DFT results

| Formula | Symmetry | Case | Functional | Remark | Theoretical bandgap energy [eV] | expt. |
|---|---|---|---|---|---|---|
| ordered Ti0.5Hf0.5O2 | Pnc2, #30 | - | DFT (PBE) | - | 3.12 | Ti0.5Hf0.5O2 (orthorhombic, Pbcn): optical gap 3.42 eV (film, annealed, indirect allowed transition, XPS Hf:Ti 0.38:0.62, optical absorption) |
| GeTiO4 | Pmmm, #47 | - | HSE06 hybrid DFT | - | 3.15 | - |
| CuMn2AsSe4 | Cm, #8 | biaxially strained by +1% in the (001) plane | DFT (PBEsol) | - | 0.27 | - |
| NiAs-type molybdenum mononitride | - | biaxially strained by -0.8% in the (11-20) plane | DFT (PBEsol) | - | 0.00 | unstrained MoN (phase not stated): band gap 0 eV (a metal, no gap) |
| 4H-carborundum | - | initial structure: P63mc, variant 2 | HSE06@PBE | - | 3.19 | band gap 3.2 eV (4H, indirect) |
| Co2NiMn | I4/mmm, #139 | - | rSCAN | - | 0.00 | - |
| ordered Si0.5Sn0.5 | C2/c, #15 | - | DFT (PBE) | - | 0.19 | - |
| GaAlB2N4 | Cm, #8 | -1.5% strain applied along the [001] axis | PBE0@PBE | - | 6.13 | - |
| Mg2AsO5 | Pnnm | - | DFT (PBEsol) | - | 0.00 | - |
| beta-trisilicon tetranitride | - | biaxially strained by -0.8% in the (11-20) plane | HSE06@PBE | - | 5.95 | unstrained Si3N4 (amorphous): band gap 4.8 eV (photoelectron spectroscopy) |
| Zr7Nb2 | P-6m2 | on the lattice of Ti7Nb2 | optB86b-vdW | - | 0.00 | - |
| Pb3SnZr2O9 | Cmmm | at 12 GPa | r2SCAN+rVV10 | - | 3.02 | - |
| Ni4SiGe3 | Pm | at 6 GPa | PW91 | - | 0.00 | - |
| SrPbZr2O6 | Pmm2, #25 | at the lattice parameters of CaPbZr2O6 | r2SCAN+rVV10 | - | 4.02 | - |
| Hf2Ni3Si4 | Cmce, #64 | biaxially strained by +2% in the (001) plane | DFT (PBE) | - | 0.00 | - |
| Ga2AlN3 | P3m1, #156 | -2% strain applied along the [11-20] axis | DFT (PBEsol) | - | 2.27 | Ga2AlN3 (alloy, P63mc): band gap 4.09 eV (film, photoluminescence peak) |
| ordered Sn0.25Si0.75C | P-43m, #215 | -1.2% strain applied along the [111] axis | DFT (PBEsol) | - | 1.64 | - |
| lanthanum orthoniobate | P-4m2, #115 | - | r2SCAN meta-GGA | - | 1.74 | LaNbO4 (C2/c): optical gap 4.35 eV (from a fit that allows for excitons, at an unstated temperature, by diffuse reflectance, on a powder) |
| NaLaHfSnO6 | I-4, #82 | -0.8% strain applied along the [110] axis | PBE0@PBE | - | 7.01 | - |
| Cs4SnS4 | P-43m | - | revPBE | - | 2.13 | - |
| cubic BZO | - | biaxially strained by +2% in the (110) plane | PBE0 | - | 5.21 | unstrained BaZrO3 (perovskite, Pm-3m): band gap 5.0 eV (powder, optical spectroscopy) |
| CoPt2Ni | Cmmm, #65 | biaxially strained by +1% in the (010) plane | DFT (PBEsol) | - | 0.00 | - |
| WHfTe4 | - | two-dimensional structure, in-plane εxx = εyy = +0.5% | DFT (PBEsol) | - | 0.00 | - |
| CuO | P63mc | - | WC | - | 0.00 | - |
| HfZr2GeO8 | I-4, #82 | biaxially strained by +0.5% in the (001) plane | DFT (PBEsol) | - | 4.17 | - |
| V2SiN | P4/mmm | - | TPSS | not the ground state | 0.00 | - |
| ordered Ta0.5Nb0.5N | Pmma, #51 | +1% [010] uniaxial strain, lateral dimensions fixed | LAK | - | 0.00 | - |
| Cr4MoCAs4 | P3m1, #156 | at the lattice parameters of W4MoCAs4 | DFT (PBEsol) | - | 0.00 | - |
| Al4PAs3 | Amm2 | -1.6% biaxial strain in the (001) plane | HSE06 hybrid DFT | - | 1.91 | - |
| CeRu4P12 | Im-3 | at 2 GPa | DFT (PBEsol) | doubtful: the gap is so narrow that the bands may be crossed or inverted | 0.03 | CeRu4P12 (filled skutterudite, Im-3) at ambient pressure: band gap 0.08 eV (NMR) |
| Li6CS | P-6m2, #187 | - | DFT (PBE) | - | 0.00 | - |
| Na5LiSe6 | P-62m | at 4.5 GPa | SCAN | - | 0.00 | - |